Calculated properties

DFT-PBEsol run on CdLiPdSn (F-43m, No. 216) finished: calculated bandgap energy = 0.00 eV
DFT-PBEsol run on La2NiO6Ti (P4/mmm, No. 123), at 6 GPa finished: calculated bandgap energy = 0.00 eV
PBE+D3(BJ) run on Bi2Pd (I4/mmm), -1.2% biaxial strain in the (001) plane finished: out-of-plane strain ε⊥ for the (001) orientation = 1.572 %
DFT-PBE run on MgW2 (Fd-3m, No. 227) finished: density of states within about 0.2 eV of the Fermi energy = 1.037 states/eV per atom, modulus of rigidity (Hill average) = 63.82 GPa, VRH Young's modulus = 169.7 GPa, elastic constant C11 = 227.0 GPa, elastic constant C12 = 134.8 GPa, elastic constant C44 = 79.37 GPa
DFT-PBE run on delafossite AgInO2 (R-3m) (remark: without LO-TO splitting) finished: ω_max(Γ) = 570 cm-1 [lab value: highest zone-centre phonon 614 cm⁻¹ (3-layer polytype, powder, Raman)]
DFT-PBEsol run on CO4Si (I41md, No. 109), +2.4% uniaxial strain along [110], other dimensions held finished: calculated bandgap energy = 4.55 eV
HSE06@PBE run on Cs2HgS2 (Pbam) finished: calculated bandgap energy = 3.28 eV
HSE06@PBE run on C2NbTl (P63mc, No. 186) finished: calculated minimum vertical band gap = 0.933 eV
DFT-PBE run on vanadium carbide (VC) (Fm-3m, No. 225), on the lattice of TaC finished: density of states within about 0.2 eV of the Fermi energy = 0.808 states/eV per atom, ⟨vF⟩ = 3.531 10⁵ m/s, modulus of rigidity (Hill average) = 100.7 GPa, VRH Young's modulus = 228.8 GPa, elastic constant C11 = 191.2 GPa, elastic constant C12 = 61.90 GPa [lab value: unstrained VC (Fm-3m): shear modulus 163 GPa (polycrystal, 298 K); unstrained VC (cubic, Fm-3m): Young's modulus 430 GPa]
DFT-PBEsol run on tantalum (Ta) (Fm-3m, No. 225) finished: density of states within about 0.2 eV of the Fermi energy = 1.203 states/eV per atom, ⟨vF⟩ = 5.711 10⁵ m/s, relative energy E_rel (reference: P42/mnm structure) = 253.2 meV atom⁻¹
SevenNet-l3i5 (machine-learned potential) run on TiTa2W2Cr (C2/m), +3.6% uniaxial strain along [100] finished: volume per atom = 16.5 Å³/atom
DFT-PBE run on GeMoSi3W (Amm2, No. 38), +2% uniaxial strain along [100] finished: volume per atom = 14.3 Å³/atom
MACE-MPA-0 (machine-learned potential) run on BiCaNaNbO6 (F-43m, No. 216) finished: lowest zone-center optical phonon frequency (negative if imaginary) = -220.2 cm-1
HSE06@PBE run on Al4AsP2Sb (Pmm2, No. 25), at 3 GPa finished: calculated bandgap energy = 1.06 eV
MACE-MPA-0 (machine-learned potential) run on AgMgP (Pnma, No. 62) (remark: without LO-TO splitting) finished: ω_max(Γ) = 279 cm-1
DFT-PBE run on cubic BaTiO3 (Pm-3m), -1% biaxial strain in the (001) plane finished: volume per atom = 13.0 Å³/atom [lab value: unstrained BaTiO3 (Pm-3m): volume 13.14 Å³/atom (298 K, diffraction)]
vdW-DF-C09 run on stishovite (silica) (P42/mnm, No. 136) finished: calculated bandgap energy = 5.04 eV [lab value: optical gap 8.75 eV (single crystal, 290 K, optical absorption threshold)]
LAK run on ordered Ta0.5Nb0.5P (Pmm2, No. 25) (remark: doubtful: it includes the strain energy of another functional's geometry) finished: ΔEf = -0.99 eV per atom
DFT-r2SCAN run on Mn3NaO8Y (P3m1, No. 156) finished: maximum atom-resolved spin moment = 2.910 μ_B
rev-vdW-DF2 run on ordered W0.5Mo0.5O3 (Pmn21, No. 31), +2% biaxial strain in the (010) plane, other dimensions held finished: electron band mass = 1.00 m_0
SevenNet-l3i5 (machine-learned potential) run on NiPd3Ru2Si3 (Pm, No. 6) (remark: without LO-TO splitting) finished: ω_max(Γ) = 385 cm-1
DFT-PBE run on LiLaBi2O7 (I-4m2) (remark: doubtful) finished: density of states within about 0.4 eV of the Fermi energy = 0.110 states/eV per atom
PBE+D3(BJ) run on Se4VW (P-6m2, No. 187), -2.25% uniaxial strain along [1-100] finished: calculated bandgap energy = 0.00 eV
DFT-PBEsol run on hexagonal lanthanum oxide, +0.75% biaxial strain in the (10-10) plane finished: static εr = 26.9 [lab value: unstrained La2O3 (P-3m1): static permittivity 30 (approximate)]
PET-OMat-S (machine-learned potential) run on C49 TiSi2 (Cmcm), -0.75% biaxial strain in the (001) plane finished: volume per atom = 14.2 Å³/atom [lab value: unstrained TiSi2 (Fddd): volume 14.14 Å³/atom (diffraction)]
HSEsol run on BaCaHf2O6 (P4/mmm) finished: calculated bandgap energy = 5.11 eV
PET-OMat-S (machine-learned potential) run on Al3As2Sb (Imm2) finished: ΔEf = -0.35 eV per atom
PET-MAD-S 1.6+D3(BJ) (machine-learned potential) run on M'-type yttrium tantalate, -2.4% biaxial strain in the (001) plane, other dimensions held finished: E_strained − E_unstrained = 17.17 meV atom⁻¹, half-trace of the in-plane stress tensor (compression negative) = -10.10 GPa
PET-OMAD-S+D3(BJ) (machine-learned potential) run on B3GaN2P2 (Pmm2, No. 25) finished: ΔEf = -0.07 eV per atom
HSEsol run on Ca2ScNbO6 (P4/mmm), at 3 GPa finished: calculated minimum vertical band gap = 2.666 eV
HSE06@PBE run on LuO7Si2Y (C2/m, No. 12) finished: calculated bandgap energy = 6.63 eV
DFT-PBEsol run on YRe2SiC (Cmcm), +1% uniaxial strain along [001] finished: volume per atom = 15.3 Å³/atom